Crystal, Space group, Case, Theory, Remark, Result, experiment
FeNi2, I4/mmm, "(100) surface, 3.8 Å film", DFT-r2SCAN, -, work function φ 3.99 eV, -
NiO, I4/mmm, -, rev-vdW-DF2, not the ground state, cell parameter a 2.941 Å; c-axis lattice parameter 4.156 Å, -
Zr6FeTe2, P31m, "selenium substituting for tellurium (SeTe), 1/6 substitution", DFT-r2SCAN, -, "near-Fermi-level density of states (DOS, window half-width ≈ 0.4 eV) 0.778 states/eV per atom", -
Hf8Zr4AlGa3, Fmm2, -, DFT (LDA), -, E_form -0.19 eV/atom, -
CsCl-type cesium iodide(110), Pm-3m, 9.9 Å thick film, PBE+rVV10L, -, calculated min. direct gap 3.177 eV, "CsI (B2 (CsCl type), Pm-3m): band gap = 6.4 eV (at zero pressure)"
In4PAs2Sb, Amm2, "neutral indium vacancy (VIn) (next to 2 As and 2 P), 32-atom host supercell", DFT-PBE, -, mean radial shift ⟨Δr⟩ of the defect's first neighbours (negative if inward) -0.170 Å; max. displacement of host atoms 0.265 Å, -
Cd6ZnS7, P1, "neutral Cd vacancy (site 4 of 6), 28-atom cell", DFT-PBEsol, -, mean radial shift ⟨Δr⟩ of the defect's first neighbours (negative if inward) -0.124 Å; max. displacement of host atoms 0.211 Å, -
Ni3Sn, P63/mmc, -, DFT-PBEsol, -, V/N 12.4 Å3/atom, volume = 12.89 Å³/atom (diffraction)
BiSb3Te6, P1, "neutral tellurium vacancy (VTe) (site 2 of 6), 30-atom cell, chemical potentials of the pure elements", DFT (LDA), doubtful: it includes the strain energy of another functional's geometry, formation energy E_f 1.64 eV, -
rock-salt SnSe, Fm-3m, "(001) surface, 9.0 Å film", DFT-r2SCAN, -, calculated VBM–CBM gap 0.43 eV, "bulk SnSe (orthorhombic Pnma layered): band gap = 0.86 eV (300 K, earlier reports)"
B20 CoSi, P213, "Zn substituting for Co, 1 in 16", revPBE, doubtful, cell spin magnetic moment 0.492 μ_B; largest local magnetic moment (spin contribution) 0.045 μ_B, -
CrMoN2, P63/mmc, -, DFT-PBEsol, -, cell parameter a 2.741 Å; c-axis lattice parameter 10.85 Å, -